Simulation summary

PBE predicts that zincblende zinc sulfide (F-43m) (+2% biaxial strain in (001), no Poisson relaxation) has a theoretical Eg of 2.14 eV. In the lab, unstrained ZnS (β, F-43m) shows a band gap of 3.6 eV (0 K).
HSE06@PBE gives silver zinc tin sulfide (I-42m) (under biaxial strain of -0.75% in the (110) plane) a theoretical Eg of 1.21 eV.
HSEsol gives a sheet of Hf2SSe2Te (remark: doubtful: the step to a band edge, which was taken from another method's bands, may not hold here) a theoretical Eg of 0.51 eV.
GW (G0W0@PBE) gives MgZnO2 (P3m1) (under biaxial strain of +1.5% in the (0001) plane) a theoretical Eg of 3.68 eV. Experimentally, Mg0.5Zn0.5O (alloy) has a band gap of 4.5 eV (film).
PW91 gives In3GaAl2Sb6 (P-4m2) (-1% biaxial strain in the (001) plane) a theoretical Eg of 0.28 eV.
HSE06 predicts that titanium dioxide (P4_2/nmc) has a theoretical Eg of 3.99 eV. Measurements on TiO2 (phase not stated) find a band gap of 3.0 eV (bulk).
LDA predicts that Ga3Al3PSb5 (P3m1) has a theoretical Eg of 0.00 eV.
MS2 gives Sc2GeTiO7 (Cm) (at the lattice parameters of Sc2GeSiO7) a theoretical Eg of 4.74 eV.
PBE predicts that Cu3Zn2Al (P4/mmm) has a theoretical Eg of 0.00 eV.
SCAN gives Re3B (Cmcm) (under biaxial strain of -1.5% in the (001) plane) a theoretical Eg of 0.00 eV. In the lab, unstrained Re3B (Cmcm) shows a band gap of 0 eV (a metal, no gap).
HSE06 predicts that a 2D sheet of SrSn3O4 has a theoretical Eg of 2.28 eV.
HSE06@PBE predicts that SnSiO4 (P2_1) (under biaxial strain of +1% in the (001) plane) has a theoretical Eg of 4.96 eV.